LAK predicts that cobalt indium boride (Co2InB2) (space group Cmmm, orthorhombic) has a density of electronic states g(E) within roughly 0.4 eV on either side of the Fermi level of 0.479 states/eV per atom.

PBEsol+SOC gives BaIn2Ga2 intermetallic (space group I4/mmm, tetragonal) (biaxially strained by +3.6% in the (110) plane) a computed E_g of 0.0 eV.

In experiments on Ga2O3 (monoclinic beta, C2/m), the highest zone-centre phonon is 766.9 cm⁻¹ (single crystal, 293 K, polarized micro-Raman). PBEsol gives gallium oxide (Ga2O3) (space group R3m, rhombohedral) (remark: without LO-TO splitting) a highest-frequency Γ mode without LO–TO splitting of 699 cm⁻¹.

HSE06 predicts that WNbZrSnS8 (space group P-1, triclinic) has a θ_D from elastic constants of 294.8 K.